DFT results

compound; symmetry; system; theory; remark; result; experimental value
Li3RhO4; Cmmm; -; HSE06 hybrid DFT; not the ground state; calculated energy gap 1.73 eV; -
Zr₅Si; #65; -; BEEF-vdW; -; electronic DOS in a window of about ±0.2 eV centered on the Fermi energy 1.360 states/eV per atom; -
ZrP₂O₆F₂; #164; +2% (0001) biaxial strain; HSE06+D3(BJ); without LO-TO splitting; highest Γ-point phonon frequency 1151 cm-1; -
lithium niobite (LiNbO₂); -; ε_[112̄0] = -2%, uniaxial; r2SCAN meta-GGA; -; "strain-induced change in total energy 5.129 meV atom⁻¹; σ (uniaxial, tension positive) -8.755 GPa"; -
Zr2CSb; R-3m; -; MS1; -; mean atomic volume 18.1 Å³/atom; -
Rb₂NaAgTiSe₄; #21; 4 GPa; DFT (PBEsol); -; mean atomic volume 26.2 Å³/atom; -
MgAl₂GeN₄; #121; -; PET-MAD-S 1.6 (machine-learned potential); -; mean atomic volume 11.1 Å³/atom; -
RbMg4P2As; P4/mmm; -; PET-OMat-S+D3(BJ) (machine-learned potential); -; lowest q = 0 optical phonon frequency ν_opt (minus sign if imaginary) 47.96 cm-1; -
Au₂CdSiS₄; #121; -; DFT (PBEsol); -; mean atomic volume 21.3 Å³/atom; -
ZrTiTe₄; #10; +2.4% (100) biaxial strain; HSE06+D3(BJ); -; calculated energy gap 0.00 eV; -
cesium silver bismuth bromide double perovskite; -; +1% (001) biaxial strain; M11; -; calculated direct band gap 7.851 eV; Cs2AgBiBr6 (Fm-3m): smallest direct gap = 2.5 eV (film, optical absorption)
AuCuIn₄; #97; -; r²SCAN+rVV10; -; electronic DOS in a window of about ±0.2 eV centered on the Fermi energy 0.356 states/eV per atom; -
CdLaAuGa; #216; -; MS-PBEl; -; formation energy per atom -0.58 eV/atom; -
phosphonium bromide (PH₄Br); #129; +3% shear deformation between [100] and [001]; HSE06+D3; without LO-TO splitting; highest Γ-point phonon frequency 2501 cm-1; -
Ga₄NP₂As; #121; +3.6% shear deformation between [110] and [001]; r²SCAN+rVV10; -; "strain-induced change in total energy 6.067 meV atom⁻¹; shear stress 3.005 GPa"; -
bismuth niobate (BiNbO₄); #15; -1% (001) biaxial strain; HSE06 hybrid DFT; without LO-TO splitting; highest Γ-point phonon frequency 772 cm-1; unstrained BiNbO4 (Pnna): highest zone-centre phonon = 894 cm⁻¹ (powder, Raman scattering at room temperature)
Sn₂Si₃Se₆; #5; -; DFT (PBEsol); -; lowest q = 0 optical phonon frequency ν_opt (minus sign if imaginary) -93.64 cm-1; -
Mg₃Ca; #221; -; HSE06 hybrid DFT; -; calculated energy gap 0.00 eV; -
CoNiZn₂; #123; -; DFT (PBEsol); -; net magnetization 0.24 Bohr magnetons per atom; -
Y₄CNS₂; #10; -; BEEF-vdW; -; calculated energy gap 0.00 eV; -
TaNbO₂Br₄I₂; #8; ε_[001] = +0.8%, uniaxial; r²SCAN+rVV10; -; calculated direct band gap 1.221 eV; -
Sc₄As₃Se; #65; -; PET-MAD-S 1.6 (machine-learned potential); -; mean atomic volume 20.5 Å³/atom; -
Mg₂Zn₂Se₃S; #5; -; DFT (PBEsol); -; "⟨ε∞⟩ 5.680; isotropically averaged refractive index n(λ → ∞) 2.383"; -
Nb2Pt; I4/mcm; +1.6% biaxial strain in the (001) plane, other dimensions held; r2SCAN meta-GGA; without LO-TO splitting; highest Γ-point phonon frequency 258 cm-1; -